How well do first-principles methods describe C4H12Mo5N2O16 (C2/c)?

### Volume
| source | value | notes |
|---|---|---|
| r2SCAN+U+rVV10 | 10.61 Å³/atom | calculated |
| lab | 10.93 Å³/atom | 293 K, diffraction |